DFT results

According to MACE-MPA-0 (machine-learned potential), MgZnO2 [P3m1, no. 156] has a K_0 of 126 GPa.

Experiment gives SnSSe (alloy, P-3m1) a band gap of 1.59 eV (nanostructure, diffuse reflectance). At the B3PW91 level, SnSSe [P63mc] (+1.6% biaxial strain in the (0001) plane) shows a theoretical E_g of 1.49 eV.

At the r2SCAN level, Au2In6Sn [P-3m1, no. 164] (-2.4% equibiaxial strain in (0001)) (remark: doubtful) shows an electronic DOS in a window of about ±0.4 eV centered on the Fermi energy of 0.325 states/eV per atom and an energy difference ΔE with respect to the unstrained lattice of 9.272 meV atom⁻¹.

At the PET-OMat-S (machine-learned potential) level, Sr2MnO4 [I4/mmm, no. 139] (uniaxial strain ∥ [110]: -2%) shows an energy difference ΔE with respect to the unstrained lattice of 3.194 meV atom⁻¹ and a tension-positive uniaxial stress of -3.912 GPa.

At the PBE level, MoAs2 [C2/m, no. 12] shows a mean distance between the molybdenum site and the 11 closest atoms of 2.812 angstrom.

At the PBEsol level, YSc3In3N7 [R3m, no. 160] shows a formation energy per atom of -1.07 eV atom⁻¹.

At the GFN1-xTB (tight binding) level, In2GaP2As [P3m1, no. 156] shows a volume of 25.2 Å³/atom.

At the LDA (VWN) level, Ag5CuSn6 [P-3m1] (-0.5% biaxial strain in the (0001) plane) shows a theoretical E_g of 0.00 eV.

According to MACE-MPA-0 (machine-learned potential), In5PAs2Sb2 [Cm, no. 8] has a volume of 31.4 Å³/atom.

According to PBE, Ba2BiTaO6 [P4/mmm, no. 123] has an electronic DOS in a window of about ±0.2 eV centered on the Fermi energy of 0.102 states/eV per atom.

At the r2SCAN level, TiWN [Cm, no. 8] (-2.25% biaxial (001) strain at constant perpendicular cell length) shows a theoretical E_g of 0.00 eV.

At the PBE level, ZrMoO4F2 [Pmmm] shows a formation energy per atom of -2.57 eV atom⁻¹.

According to MACE-MPA-0 (machine-learned potential), Cu2CdHfO4 [C2/m, no. 12] has a formation energy per atom of -1.83 eV atom⁻¹.

According to PBEsol, Ga3AlO6 [Cm, no. 8] (+2.25% [100]/[010] shear strain) has a mean NN distance of 1.856 angstrom, a minimum first-shell coordination distance d_min of O of 1.834 angstrom and a longest O–neighbour distance in the first coordination sphere of 2.078 angstrom.

According to PET-OMat-S (machine-learned potential), a sheet of GaS (biaxial in-plane strain ε = +1.2%) has a lowest ω_opt(Γ) (< 0 if imaginary) of 68.49 1/cm.

According to MACE-MPA-0 (machine-learned potential), Mg2Co3O5 [Imm2, no. 44] has a lowest ω_opt(Γ) (< 0 if imaginary) of 92.61 1/cm.